Computed values

tetragonal SnSi₂Ge₃ in #119; GGA-PBEsol (remark: doubtful: the gap is so narrow that the bands may be crossed or inverted); computed band gap 0.14 eV
trigonal WNb₂TaC₂ in #156, -1% isotropic strain within the (0001) plane; GGA-PBE; computed band gap 0.00 eV
Zn6S5Se in P3m1; HSE06@PBE; computed band gap 2.72 eV
In2GaAlS6 in Cm; HSE06@PBE; computed band gap 2.27 eV
rhombohedral TlBiSe₂ (thallium bismuth diselenide) in #166, +2% isotropic strain within the (0001) plane; revPBE; computed band gap 0.37 eV
monoclinic LiNbO₃ (lithium metaniobate) in #12; HSE06@PBE; computed band gap 5.61 eV [experiment: LiNbO3 (R3c): band gap 4.0 eV (approximate value)]
tetragonal SnZrSr₂O₆ in #123; LDA; computed band gap 2.21 eV
cubic SnPbNb₆ in #200; SCAN; computed band gap 0.00 eV
cubic barium metastannate, uniaxial strain ∥ [001]: +1%, transverse dimensions constant; HSE06@PBE; computed band gap 2.37 eV [experiment: unstrained BaSnO3 (perovskite, Pm-3m): band gap 3.1 eV]
orthorhombic La₄Se₃S₂O₂ in #38, under 0.5 GPa; PW91; computed band gap 1.04 eV
GeSnO4 in P-4m2, on the lattice of HfSnO4; GW (G0W0 from PBE); computed band gap 0.49 eV
berndtite (stannic sulfide) in #164, uniaxial strain ∥ [11̄00]: +2%, transverse dimensions constant; PBE+D3(BJ); computed band gap 1.13 eV [experiment: unstrained SnS2 (P-3m1): band gap 2.34 eV (indirect absorption edge at 5-300 K)]
hexagonal GeSiC₂ in #187, under uniaxial strain of +0.5% in the [0001] direction; vdW-DF-cx; computed band gap 1.22 eV
GeHfO4 in Cmmm; PBE0; computed band gap 3.90 eV
monoclinic Mn₃Li₃SbO₈ in #12, +2.4% isotropic strain within the (001) plane; GGA-PBEsol (remark: doubtful: the gap is so narrow that the bands may be crossed or inverted); computed band gap 0.12 eV
elpasolite dicesium sodium yttrium hexachloride; HSE06@PBE; computed band gap 6.74 eV
Ga2TeSe in P3m1, +0.8% uniaxial strain along [11-20]; HSE06@PBE; computed band gap 0.48 eV [experiment: GaTe0.5Se0.5 (alloy, monoclinic, C2/m): band gap 1.8 eV (nanostructure, photoluminescence)]
monoclinic AlInN₂ in #12; vdW-DF-cx; computed band gap 1.50 eV [experiment: Al0.5In0.5N (alloy, wurtzite, P63mc): optical gap 2.56 eV (film, sputtered on sapphire, degenerate n-type 10^20-10^21 cm-3, Burstein-Moss shifted)]
PtSeTe in P3m1, +2.4% uniaxial strain along [11-20]; GGA-PBE; computed band gap 0.00 eV
TiSn3S8 in Pm, +1.6% biaxial strain in the (001) plane; vdW-DF-cx; computed band gap 0.00 eV
rhombohedral TaBiBa₂O₆ in #148, +1% isotropic strain within the (0001) plane; HSE; computed band gap 3.63 eV [experiment: TaBiBa2O6 (R-3): band gap 3.2 eV (film, 40 nm, optical absorption)]
ScGaAl2N4 in P-42m, +2.25% shear strain between [001] and [100]; GLLB-SC; computed band gap 4.89 eV
rhombohedral Hf₃Si₃N₈ in #146; GGA-PBEsol; computed band gap 2.71 eV
Sn3GeO8 in Cmmm; HSE06@PBE; computed band gap 2.68 eV